First-principles data

Calculations on xenotime YPO4 (I4_1/amd) with RPBE yield an energy of formation of -2.84 eV/atom.
Calculations on orthorhombic Th2S3 (Pnma) with revTPSS yield a net moment of 0.00 μB/atom.
Calculations on lorándite TlAsS2 with DFT-PBE yield a volume of 29.0 Å³/atom. As measured, it has a volume of 25.73 Å³/atom (diffraction).
With HSEsol, we obtain for Ag5IO6 (R-3c) an energy of formation of -0.18 eV/atom.